Simulation summary

When BeSiN2 (R3m) is calculated with DFT-r2SCAN, the volume is 8.4 Å³/atom. Experiment gives BeSiN2 (Pna21) a volume of 8.36 Å³/atom (diffraction).

When BaAuF (P4/nmm) is calculated with DFT-r2SCAN, the net magnetic moment is 0.00 μB/atom.

We ran DFT-r2SCAN on Eu$_2$Ta$_4$WMoS$_{12}$ (No. 38) (temperature: 300) and found that its share of the heat-carrying phonons' scattering that is by four-phonon collisions at 300 K by the Boltzmann equation in r2SCAN is 6.5 % and its free path beyond which half of the heat is carried at 300 K by the Boltzmann equation in r2SCAN is 58.0 nm.

We ran Eliashberg theory (on r2SCAN's linear response, with PBEsol's spin-orbit correction) on GeSiTe3 (R3m) (spin-orbit: if heavy) and found that its superconducting temperature by isotropic Eliashberg theory is 0.5 K, its superconducting temperature by anisotropic Eliashberg theory in r2SCAN, with any correction for spin-orbit coupling is 0.7 K, its electron-phonon coupling λ is 0.48, its logarithmic mean energy of the phonons that couple in r2SCAN, with any correction for spin-orbit coupling is 8.4 meV, its Sommerfeld coefficient γ in r2SCAN, with any correction for spin-orbit coupling is 4.86 mJ/(mol K²) and its London penetration depth without defects in r2SCAN, with any correction for spin-orbit coupling is 81 nm.